Simulation summary

Crystal; Space group; Case; Method; Remark; Result; experiment
Ni-Cu compound NiCu5; C2/m; (100) slab, 11.4 Å slab; r²SCAN; -; work function 4.48 eV; -
K3NaGa6; I4mm; -; LDA; -; "density 3.796 g/cm³; mean distance to the nearest neighbour 2.782 Å; lattice constant a 5.984 Å; lattice constant c 13.65 Å; mean distance from K to its nearest neighbour 3.227 Å; mean distance from Na to its nearest neighbour 3.067 Å"; -
YAl5N6 (yttrium aluminum nitride); C2/m; -; r²SCAN; -; mean distance from Al to its 6 nearest neighbours 2.081 Å; -
Pb2SiGeO8; Pm; -; MACE-MPA-0 (machine-learned potential); -; volume 11.7 Å³/atom; -
luzonite AlGa3As4; P-43m; -; r²SCAN; doubtful: it includes the strain energy of another functional's geometry; energy of mixing from AlAs and GaAs in the F-43m structure 2.677 meV/atom; -
Nb2CS2; R-3m; -; optB88-vdW; doubtful: it includes the strain energy of another functional's geometry; energy of formation -1.10 eV/atom; -
Ba2NbSnO6 (barium niobium tin oxide); P4/mmm; neutral O vacancy (next to 2 Sn), 30-atom supercell; GGA-PBE; -; "mean outward shift of the defect site's first shell of neighbours -0.146 Å; largest shift of a host atom 0.146 Å"; -
CdHgZn2S4 (cadmium mercury zinc sulfide); P3m1; -; PET-OMAD-S (machine-learned potential); without LO-TO splitting; top optical phonon 332 cm-1; -
ZnO (zinc oxide); -; -; HSE06@PBE; -; computed band gap 2.58 eV; band gap 3.37 eV (wurtzite, bulk)
CsCNS; -; (100) surface slab, ca. 8 Å thick, outermost sulfur exchanged for selenium; HSE06@PBE; -; ionization energy 5.99 eV; -
NiN2O6; Pa-3; neutral Ni vacancy, 36-atom cell; GGA-PBE; doubtful; computed widest gap near the Fermi level 1.493 eV; -
W-Al-Bi compound WAlBi; I4mm; -; PET-MAD-S 1.6 (machine-learned potential); -; energy of formation 0.55 eV/atom; -
HfZr2N3; I4/mmm; neutral N vacancy (next to 1 Hf and 5 Zr), 30-atom cell, from the pure elements; PET-OMAD-S (machine-learned potential); -; defect formation energy 3.26 eV; -
Sr3Fe2O5 (strontium iron oxide); Immm; (010) slab, 7.6 Å slab; r²SCAN; doubtful: it includes the strain energy of another functional's geometry; surface energy 0.89 J/m2; -
YNbO4 (yttrium niobium oxide); P2/c; (001) slab, 7.9 Å slab; MACE-MPA-0 (machine-learned potential); -; surface energy 0.82 J/m2; -
ZrTi3VN5 (zirconium titanium vanadium nitride); I4mm; -; HSE03; -; largest spin moment on one atom 1.409 μB; -
Ta2O5 (tantalum oxide); C2/m; N replacing O (site 1 of 3), 5% N substitution; GGA-PBEsol; -; "net spin moment of the cell 1 μB; largest spin moment on one atom 0.261 μB"; -
BiSbSeTe2; P2/m; sheet, 1 layer; PBE+D3(BJ); -; electron affinity 4.36 eV; -
LiNbO3; -; (10-11) film, about 9 Å thick, with Se for the outermost O; r²SCAN; -; electron affinity 4.50 eV; -
Sr2HfZrO6 (strontium hafnium zirconium oxide); I4/m; (100) slab, 8.7 Å slab; GGA-PBE; -; computed band gap 3.61 eV; -
HfZr3Pt4Ge4 (hafnium zirconium platinum germanide); P-43m; -; r²SCAN; doubtful: it includes the strain energy of another functional's geometry; energy of mixing from ZrPtGe and HfPtGe in the F-43m structure -0.262 meV/atom; -
Re-Ni-Ga-Al compound Re2Ni4GaAl; C2/m; -; GGA-PBEsol; -; "lattice constant a 7.956 Å; lattice constant b 3.762 Å; lattice constant c 7.381 Å; density 11.94 g/cm³; mean distance to the nearest neighbour 2.495 Å; β of the conventional cell 117.6 °"; -
In2GeSiO7; Cm; neutral O vacancy (site 4 of 5), 33-atom cell; HSE06@PBE; -; "computed widest gap near the Fermi level 2.418 eV; computed gap between filled and empty levels 2.418 eV"; -
BiAu2Pb6Ag6Sb; Amm2; -; GGA-PBEsol; -; volume 23.8 Å³/atom; -
Zr3CN2; P21/m; -; GGA-PBEsol; -; density of states within about 0.4 eV of the Fermi level 0.284 states/eV per atom; -
Bi4Se3S2Te; Cm; -; LDA; doubtful: it includes the strain energy of another functional's geometry; energy of mixing from Bi4Se5Te and Bi4S5Te in the C2/m structure 3.653 meV/atom; -
O3-NaCoO2; R-3m; -; PW91; -; computed smallest direct gap 1.028 eV; -
Zr3PtSe8; -; sheet; GGA-PBEsol; -; ionization energy 5.34 eV; -
ramsdellite MnO2; Pnma; (001) surface, 9.2 Å film; GGA-PBEsol; not the ground state; largest spin moment on one atom 2.788 μB; -
BiSrO2Cl; Cmcm; -; r²SCAN; -; computed smallest direct gap 3.989 eV; band gap 3.5 eV (powder)
Bi4Sb4S6TeSe5; Pm; -; r2SCAN+rVV10; doubtful: it includes the strain energy of another functional's geometry; energy of mixing from Bi2Sb2S3Te3 and Bi2Sb2S3Se3 in the R3m structure 6.400 meV/atom; -
HInO2; Pmn21; -; LAK; -; computed smallest direct gap 2.806 eV; optical gap 3.7 eV (at an unstated temperature, by diffuse reflectance, on a powder)